Simulation summary

Within OFR2, a Mn<sub>Ge</sub> center in WGe<sub>2</sub> (I4/mmm) (1/18 substitution) is found to have a density of electronic states g(E) within roughly 0.4 eV on either side of the Fermi level of 0.293 states/eV per atom, a spin polarisation in the vicinity of the Fermi level of 17.14 %, a total spin magnetic moment of the cell of 3.559 μ_B and a maximum atom-resolved spin moment of 3.447 μ_B. Within GGA-PBEsol, the (010) Ag<sub>5</sub>SnSe<sub>6</sub> surface (C2/m) (t<sub>film</sub> = 5.8 Å) is found to have an electron work function of 4.82 eV. Within r²SCAN, ordered Zr<sub>2</sub>Al<sub>0.75</sub>In<sub>0.25</sub> (Imm2) is found to have an isotropic aggregate V<sub>S</sub> of 3.009 km/s and a Debye temperature Θ<sub>D</sub> from the average sound velocity of 361.6 K. Within r2SCAN+SOC, alpha-WP<sub>2</sub> is found to have a density of electronic states g(E) within roughly 0.4 eV on either side of the Fermi level of 0.297 states/eV per atom. Within r²SCAN, a S<sub>O</sub> center (next to 1 Mn and 2 Ti) in TiMnO<sub>4</sub> (P2<sub>1</sub>/c) (1/24 substitution) (remark: doubtful) is found to have a calculated largest gap near E<sub>F</sub> of 0.449 eV. the (100) LaFeCN surface (P4/nmm) (t<sub>film</sub> = 9.0 Å) was studied in r²SCAN, where its γ<sub>surf</sub> equals 1.82 J m⁻². Within GGA-PBEsol, RuPtNi3Al5 (P4mm) is found to have a density of electronic states g(E) within roughly 0.2 eV on either side of the Fermi level of 0.416 states/eV per atom, a G<sub>H</sub> of 79.10 GPa, a Young's modulus E in the Hill approximation of 207.9 GPa, a C<sub>11</sub> of 238.9 GPa, a C<sub>12</sub> of 161.2 GPa and a C<sub>13</sub> of 154.9 GPa. the (100) PuOF surface (P4/nmm) (t<sub>film</sub> = 3.9 Å) was studied in GGA-PBEsol, where its ionisation energy equals 2.68 eV. the (001) CuZrF<sub>6</sub> surface (C2/m) (t<sub>film</sub> = 12.4 Å) was studied in HSE (remark: doubtful), where its maximum atom-resolved spin moment equals 0.875 μ_B. LaRu2GeP (I4mm) was studied in OFR2 (remark: doubtful: it includes the strain energy of another functional's geometry), where its formation energy equals -0.91 eV atom⁻¹. Within HSE, a slab cut parallel to the (100) plane of AgCu<sub>7</sub> (~7 Å thick, outermost Ag replaced by Ni) is found to have a calculated E<sub>gap</sub> of 0.00 eV. VW<sub>2</sub>GeSi<sub>5</sub> (I4mm) was studied in GGA-PBEsol, where its density of electronic states g(E) within roughly 0.2 eV on either side of the Fermi level equals 0.274 states/eV per atom, its G<sub>H</sub> equals 174.1 GPa, its Young's modulus E in the Hill approximation equals 408.3 GPa, its C<sub>11</sub> equals 363.0 GPa, its C<sub>12</sub> equals 146.8 GPa and its C<sub>13</sub> equals 94.48 GPa. HfS<sub>3</sub> (P2<sub>1</sub>/m) was studied in r2SCAN+D3(BJ), where its cell parameter a equals 5.098 angstrom, its cell length b equals 3.594 angstrom and its cell parameter along the c axis equals 8.971 angstrom. As measured, it has a = 5.114, b = 3.608, c = 8.974 Å (monoclinic ZrSe3-type, powder XRD, on the paper's own axes). A neutral S interstitial in Hg2Zn2S3Se (Cm) (32-atom cell, from the pure elements) was studied in GGA-PBEsol, where its defect formation enthalpy ΔH<sub>f</sub> equals 1.54 eV. Within HSE, a Ti<sub>In</sub> center in a sheet of InCl<sub>3</sub> (1/8 substitution) is found to have a CBM depth below vacuum of 4.39 eV. Within DFT-LDA, a Se<sub>Cl</sub> center (site 1 of 2) in CaHCl<sub>2</sub> (P-1) (1/20 substitution) is found to have a total spin magnetic moment of the cell of 1 μ_B and a maximum atom-resolved spin moment of 0.830 μ_B. A neutral Vac<sub>Ge</sub> center in Mo<sub>5</sub>Ge<sub>3</sub>C (P6<sub>3</sub>/mcm) (36-atom supercell, elemental reference states) was studied in LAK (remark: doubtful: it includes the strain energy of another functional's geometry), where its defect formation enthalpy ΔH<sub>f</sub> equals 1.91 eV. Within GGA-PBEsol, a neutral Vac<sub>P</sub> center (site 3 of 6) in Ga<sub>2</sub>AlP<sub>3</sub> (Cm) (36-atom supercell, elemental reference states) is found to have a defect formation enthalpy ΔH<sub>f</sub> of 3.52 eV. Within GGA-PBEsol, Au<sub>8</sub>In (C2/m) (remark: doubtful) is found to have a density of electronic states g(E) within roughly 0.2 eV on either side of the Fermi level of 0.324 states/eV per atom. A Ca<sub>Bi</sub> center in La<sub>2</sub>BiO<sub>2</sub> (I4/mmm) (1/5 substitution) was studied in vdW-DF, where its density of electronic states g(E) within roughly 0.4 eV on either side of the Fermi level equals 0.115 states/eV per atom. Within r²SCAN, the (010) NaMn<sub>3</sub>O<sub>6</sub> surface (C2/m) (t<sub>film</sub> = 12.6 Å) (remark: doubtful: it includes the strain energy of another functional's geometry) is found to have a γ<sub>surf</sub> of 0.96 J m⁻². Within GGA-PBEsol, the (110) surface of TiPt2Cu (P4/mmm) (6.8 Å film) is found to have an electron work function of 4.94 eV. A nanosheet of ZrSnS<sub>4</sub> (P2<sub>1</sub>/m) (1-layer-thick film) was studied in HISS, where its calculated lowest direct bandgap equals 2.730 eV. Cs<sub>2</sub>AgAuCl<sub>2</sub>F<sub>4</sub> (Fmmm) was studied in r²SCAN, where its electron effective mass equals 0.29 m_e.